Task: estimate the SevenNet-l3i5 (machine-learned potential) result for InScSe3 (R-3c) (remark: without LO-TO splitting).
Answer: ω_max(Γ) 225 cm^-1

Q: What does PET-OMat-S (machine-learned potential) give for AlBIn4N6 (P3m1) (remark: without LO-TO splitting)?
A: The ω_max(Γ) is 1198 cm^-1.

Q: What does CHGNet 0.3.0 (machine-learned potential) give for AlBN2 (P3m1) (-1.2% uniaxial strain along [0001]) (remark: without LO-TO splitting)?
A: The ω_max(Γ) is 1001 cm^-1.

Task: estimate the rev-vdW-DF2 result for γ-GaSe (R3m) (+2.4% biaxial strain in the (0001) plane, other dimensions held) (remark: without LO-TO splitting).
Answer: ω_max(Γ) 286 cm^-1
Measurements on unstrained GaSe (γ, R3m) find a highest zone-centre phonon of 307.4 cm⁻¹ (single crystal, 298 K, A1 mode, Raman scattering).

Q: What does DFT-r2SCAN give for smithsonite (ZnCO3) (R-3c) (remark: without LO-TO splitting)?
A: The ω_max(Γ) is 1417 cm^-1.
Experiment gives ZnCO3 (R-3c) a highest zone-centre phonon of 1408 cm⁻¹ (powder, Raman).

Task: estimate the DFT-PBE result for AlLiTe2 (R3m) (remark: without LO-TO splitting).
Answer: ω_max(Γ) 385 cm^-1

Q: What does PBEsol+D3(BJ) give for Ag2S (Fm-3m) (remark: without LO-TO splitting)?
A: The ω_max(Γ) is 115 cm^-1.

Task: estimate the DFT-PBE result for rock-salt HfN (Fm-3m) (remark: without LO-TO splitting).
Answer: ω_max(Γ) 486 cm^-1

Q: What does PET-MAD-S 1.6+D3(BJ) (machine-learned potential) give for ordered Ga0.25Al0.75N (P3m1) (+1.6% uniaxial strain along [0001], other dimensions held) (remark: without LO-TO splitting)?
A: The ω_max(Γ) is 809 cm^-1.

Q: What does MACE-MPA-0 (machine-learned potential) give for GaPbTi6 (Pm-3) (remark: without LO-TO splitting)?
A: The ω_max(Γ) is 303 cm^-1.

Task: estimate the DFT-r2SCAN result for CrCsLiO4 (F-43m) (remark: without LO-TO splitting).
Answer: ω_max(Γ) 957 cm^-1

Task: estimate the PBE+D3(BJ) result for 1T-PtSe2 (P-3m1) (remark: without LO-TO splitting).
Answer: ω_max(Γ) 217 cm^-1

Q: What does PET-OMat-S+D3(BJ) (machine-learned potential) give for Zn2GeP2Cl2 (C2) (remark: without LO-TO splitting)?
A: The ω_max(Γ) is 414 cm^-1.

Q: What does PET-OMat-S (machine-learned potential) give for CoNi2Cu3 (Cm) (remark: without LO-TO splitting)?
A: The ω_max(Γ) is 267 cm^-1.

Q: What does PET-OMat-S+D3(BJ) (machine-learned potential) give for ordered Hg0.25Zn0.75S (P3m1) (remark: without LO-TO splitting)?
A: The ω_max(Γ) is 345 cm^-1.

Q: What does SevenNet-l3i5 (machine-learned potential) give for ordered Hf0.5Ti0.5O2 (P-4m2) (on the lattice of HfZrO4) (remark: without LO-TO splitting)?
A: The ω_max(Γ) is 615 cm^-1.

Q: What does DFT-PBE give for CSi3 (R3m) (remark: without LO-TO splitting)?
A: The ω_max(Γ) is 701 cm^-1.

Task: estimate the DFT-PBE result for an atomically thin sheet of IIn (+1% uniaxial strain in its plane, at right angles to a shortest lattice vector) (remark: without LO-TO splitting).
Answer: ω_max(Γ) 102 cm^-1

Q: What does PET-MAD-S 1.6 (machine-learned potential) give for zircon-type HfO4Si (+2.4% uniaxial strain along [100]) (remark: without LO-TO splitting)?
A: The ω_max(Γ) is 989 cm^-1.
Experimentally, unstrained HfO4Si (I41/amd) has a highest zone-centre phonon of 1022 cm⁻¹ (powder, Raman spectroscopy).

Q: What does DFT-PBE give for wurtzite CdSe (P63mc) (+2% uniaxial strain along [0001]) (remark: without LO-TO splitting)?
A: The ω_max(Γ) is 169 cm^-1.

Task: estimate the EAM (force field) result for Co3Fe2Ni2Pd (Pmm2) (remark: without LO-TO splitting).
Answer: ω_max(Γ) 295 cm^-1

Q: What does CHGNet 0.3.0 (machine-learned potential) give for BaPd2Sb2 (P4/mmm) (+2% biaxial strain in the (001) plane, other dimensions held) (remark: without LO-TO splitting)?
A: The ω_max(Γ) is 170 cm^-1.

Q: What does PET-OMat-S (machine-learned potential) give for PdAg3Cu2Sn2 (Pm) (remark: without LO-TO splitting)?
A: The ω_max(Γ) is 173 cm^-1.

Task: estimate the DFT-PBE result for SiO2 (P6222) (remark: without LO-TO splitting).
Answer: ω_max(Γ) 1154 cm^-1
Experiment gives SiO2 (P42/mnm) a highest zone-centre phonon of 966.2 cm⁻¹ (Raman).

Task: estimate the DFT-PBEsol result for dhcp Mg (remark: without LO-TO splitting).
Answer: ω_max(Γ) 254 cm^-1
In the lab, Mg (hcp, P63/mmc) shows a highest zone-centre phonon of 241 cm⁻¹ (290 K, Γ3+ mode, from force-constant fit to measured phonon data).

Q: What does rev-vdW-DF2 give for an atomically thin sheet of ordered Sn0.5Ge0.5Se (remark: without LO-TO splitting)?
A: The ω_max(Γ) is 212 cm^-1.

Task: estimate the EAM (force field) result for Al4CoPt3 (R3) (remark: without LO-TO splitting).
Answer: ω_max(Γ) 324 cm^-1

Task: estimate the DFT-r2SCAN result for delafossite CuInO2 (R-3m) (-2% uniaxial strain along [0001]) (remark: without LO-TO splitting).
Answer: ω_max(Γ) 692 cm^-1
In the lab, unstrained CuInO2 (3-layer polytype, R-3m) shows a highest zone-centre phonon of 678 cm⁻¹ (powder, Raman).

Task: estimate the DFT-PBEsol result for c-BN (-1.5% uniaxial strain along [111]) (remark: without LO-TO splitting).
Answer: ω_max(Γ) 1096 cm^-1
Measurements on unstrained BN (zinc blende (cubic), F-43m) find a highest zone-centre phonon of 1056 cm⁻¹ (Raman scattering).

Q: What does DFT-PBE give for antifluorite Li2S (+3.6% biaxial strain in the (110) plane, other dimensions held) (remark: without LO-TO splitting)?
A: The ω_max(Γ) is 356 cm^-1.
In the lab, unstrained Li2S (Fm-3m) shows a highest zone-centre phonon of 373 cm⁻¹ (powder, Raman spectroscopy).

Q: What does PET-MAD-S 1.6 (machine-learned potential) give for C4MoNbTi2 (P2/m) (remark: without LO-TO splitting)?
A: The ω_max(Γ) is 681 cm^-1.

Q: What does SevenNet-l3i5+D3(BJ) (machine-learned potential) give for ordered Hf0.25Zr0.75O2 (Immm) (remark: without LO-TO splitting)?
A: The ω_max(Γ) is 769 cm^-1.